First-principles data

Compound	Symmetry	lab value	Functional	Cell length a [Å]	ρ [g/cm³]	Average distance from each atom to its closest neighbor [Å]
L12 Ga3Sc	Pm-3m	a = 4.092 Å (cubic AuCu3-type, powder X-ray diffraction)	PBEsol	4.049	6.359	2.863